1. Ta6V3O11 in P-3m1: r2SCAN+U density 10.23 g/cm³, energy above competing phases 77 meV/atom
2. Hg3HfTe2Br6 in P-3m1: HSE06 computed band gap 3.3 eV
3. rhombohedral VNaO3 in R3c: HSE06 computed least direct gap 3.63 eV; vs experimental value: VNaO3 (C2/c): band gap 3.1 eV (powder, 295 K, diffuse reflectance)
4. triclinic (C2H6)(CH4)(HCl)2(PClF2) in P1: HSE06 computed least direct gap 6.89 eV